Calculated properties

| compound | space group | case | functional | remark | result | experiment |
|---|---|---|---|---|---|---|
| rhombohedral CaPtBr6 | R-3, no. 148 | - | GGA-PBEsol | - | elastic Debye temperature θD 164.2 K | - |
| rhombohedral SnCd4S2Te3 | R3m, no. 160 | - | MACE-MPA-0 (machine-learned potential) | - | average volume per atom 34.0 Å³ per atom | - |
| Rb4HClBr2 | P2/m | -3% uniaxial strain along [001] | r²SCAN | - | energy relative to the unstrained structure 1.517 meV atom⁻¹; σ_uniaxial (tensile > 0) -0.420 GPa | - |
| NbAgCo4 | F-43m | on the lattice of NbAgCu4 | WC | - | magnetization M 0.65 μB/atom | - |
| trigonal HfNbPtS6 | P3m1, no. 156 | - | PBEsol+SOC | - | average DOS within approximately ±0.2 eV of the Fermi level 0.288 states/eV per atom | - |
| orthorhombic ZrMo2O8 | - | - | r²SCAN | - | average volume per atom 18.1 Å³ per atom | volume 17.87 Å³/atom (diffraction) |
| tetragonal Al3BN2P2 | P-4m2, no. 115 | - | GGA-PBEsol | - | heat of formation -0.79 eV atom⁻¹ | - |
| tetragonal Ca2Sn2SbP | P4mm, no. 99 | - | DFT-LDA | doubtful: it includes the strain energy of another functional's geometry | heat of formation -0.66 eV atom⁻¹ | - |